At the PBEsol level, FeCoNi (I4mm) shows a volume of 10.6 Å³/atom.
At the PBE+D3(BJ) level, AgSbOTe (P3m1) (external pressure of 6 GPa) shows a volume of 18.8 Å³/atom.
At the rVV10 level, YInP₂ (P4/mmm) shows a volume of 23.0 Å³/atom.
At the PBEsol level, TiNbN₂ (P4/mmm) (biaxial ε∥ = +1.6%, (110) plane) shows a volume of 10.2 Å³/atom.
At the rigid-ion Morse (force field) level, Li₂ZnGeO₄ (C2/m) shows a volume of 8.8 Å³/atom.
According to PET-OMat-S (machine-learned potential), Mg₃ZnO₄ (P4/mmm) has a volume of 9.8 Å³/atom.
At the PBEsol level, TiTaAl₆ (C2/m) (biaxial ε∥ = +1%, (001) plane) shows a volume of 15.8 Å³/atom.
At the PET-OMat-S (machine-learned potential) level, CoPd3Ni2Si3 (I-4m2) (at 6 GPa) shows a volume of 14.0 Å³/atom.
According to PET-MAD-S 1.6 (machine-learned potential), Pd₂GeBi (Cm) (under uniaxial strain of -1% in the [100] direction) has a volume of 19.4 Å³/atom.
Measurements on unstrained PbHfS3 (Pnma) find a volume of 23.40 Å³/atom (diffraction). At the PBE level, PbHfS₃ (Pnma) (under uniaxial strain of -0.5% in the [010] direction) shows a volume of 25.0 Å³/atom.
According to PBE, SnGeSiO₆ (P2) has a volume of 17.7 Å³/atom.
At the LDA level, Zr₂S₃Se (P3m1) shows a volume of 21.8 Å³/atom.
When Cs3AlF6 (Fm-3m) is measured, the volume is 20.26 Å³/atom (diffraction). According to r2SCAN, cubic Cs3AlF6 (Fm-3m) has a volume of 19.9 Å³/atom.
According to PBE, KBSe2 (Cm) (at 5 GPa) has a volume of 22.2 Å³/atom.
At the PBE level, CsRbMnCl4 (I4mm) (spins alternating (101) planes) shows a volume of 31.6 Å³/atom.
At the PET-OMAD-S+D3(BJ) (machine-learned potential) level, NaLiNb₂O₆ (R3) (under uniaxial strain of +1% in the [0001] direction) shows a volume of 11.1 Å³/atom.
According to PBEsol, InGaN₂ (P3m1) (under uniaxial strain of +1.5% in the [11̄00] direction) has a volume of 13.5 Å³/atom.
At the GFN1-xTB (tight binding) level, W₂S₃Se (P3̄m1) (biaxial ε∥ = -1.2%, (0001) plane) shows a volume of 17.1 Å³/atom.
When MnS2 (Pa-3) is measured, the volume is 18.76 Å³/atom (diffraction). At the PBEsol level, MnS₂ (Fd3̄m) (FM) shows a volume of 17.0 Å³/atom.
At the SevenNet-l3i5 (machine-learned potential) level, SiCO₄ (Cc) shows a volume of 11.0 Å³/atom.
According to PBEsol, Y₂Mg₃Cd₅ (Amm2) has a volume of 23.6 Å³/atom.
In experiments on As2S3 (P21/c), the volume is 23.38 Å³/atom (diffraction). At the PBE+D3(BJ) level, As₂S₃ (C2/m) shows a volume of 20.4 Å³/atom.
At the PBEsol level, TiRuIrAl (P4mm) (biaxial ε∥ = +1.2%, (110) plane) shows a volume of 14.0 Å³/atom.
According to LDA, SnSrHf2O6 (P4/mmm) (at 12 GPa) has a volume of 12.8 Å³/atom.
Measurements on Ta (Im-3m) find a volume of 18.01 Å³/atom (diffraction). According to PBEsol, bcc Ta has a volume of 17.6 Å³/atom.
As measured, Ir (Fm-3m) has a volume of 14.15 Å³/atom (diffraction). At the GFN1-xTB (tight binding) level, fcc Ir (Fm-3m) shows a volume of 15.2 Å³/atom.
According to PBEsol, Mn₆IrNiN₂ (P4/mmm) has a volume of 10.1 Å³/atom.
In experiments on unstrained InTe (Fm-3m), the volume is 29.22 Å³/atom (diffraction). According to PBE+D3(BJ), InTe (P6₃/mmc) (biaxial ε∥ = -2.4%, (0001) plane) has a volume of 34.1 Å³/atom.
At the r2SCAN level, Ta₂Nb₄AsP₅ (Imm2) (under uniaxial strain of +1% in the [001] direction) shows a volume of 16.2 Å³/atom.
At the LDA level, Mg2CdHg2Te5 (I-4m2) (-3% biaxial strain in the (110) plane) shows a volume of 32.4 Å³/atom.
Experimentally, unstrained MgCl2 (P-3m1) has a volume of 22.68 Å³/atom (diffraction). According to SCAN, MgCl₂ (P4₂/mnm) (biaxial ε∥ = -2%, (001) plane) has a volume of 21.0 Å³/atom.
At the LDA level, InAlPSb (R3m) shows a volume of 26.5 Å³/atom.